Simulation summary

When BiNd₂Te₄ (Imma) is calculated with r2SCAN+rVV10, the mean atomic volume is 36.4 Å3/atom.

We ran r2SCAN+U on CuCsO₂ (R3̄) and found that its mean atomic volume is 20.2 Å3/atom. Experiment gives CuCsO2 (Cmcm) a volume of 21.59 Å³/atom (diffraction).

We ran r²SCAN on AlGa₂Li (P4/mmm) and found that its mean atomic volume is 15.7 Å3/atom.

When Cd₃Tl₂Te₄ (Pnma) is calculated with r2SCAN+rVV10, the mean atomic volume is 33.4 Å3/atom.

When IrLi₂F (P6₃/mmc) is calculated with r2SCAN+rVV10, the mean atomic volume is 10.4 Å3/atom.

When Al₂ScB₆ (P6/mmm) is calculated with r²SCAN, the mean atomic volume is 8.9 Å3/atom.

When V₃AlO₆F₂ (Cm) is calculated with r2SCAN+U, the mean atomic volume is 11.3 Å3/atom.

When TiTaB2 (Pmc21) is calculated with GGA-PBEsol, the mean atomic volume is 10.7 Å3/atom.

We ran r²SCAN on BeB2S4 (I-4) and found that its mean atomic volume is 14.2 Å3/atom.

When SnCu₄Mn (F4̄3m) is calculated with r²SCAN, the mean atomic volume is 13.8 Å3/atom.

When ScBiS₃ (Pnma) is calculated with r²SCAN, the mean atomic volume is 22.5 Å3/atom.

We ran r2SCAN+U on FeAsO₄ (P2/c) and found that its mean atomic volume is 9.7 Å3/atom. Experimentally, FeAsO4 (P21/c) has a volume of 12.36 Å³/atom (diffraction).

When W₂Na₃O₇ (Cmc2₁) is calculated with GGA-PBEsol, the mean atomic volume is 12.1 Å3/atom.

We ran r2SCAN+U on MoSrRa₂O₆ (I4/m) and found that its mean atomic volume is 16.3 Å3/atom.

When PdMg₂H₄ (C2/c) is calculated with r²SCAN, the mean atomic volume is 10.9 Å3/atom.

When Al₂Ni₄MnSi (R3̄m) is calculated with r²SCAN, the mean atomic volume is 11.6 Å3/atom.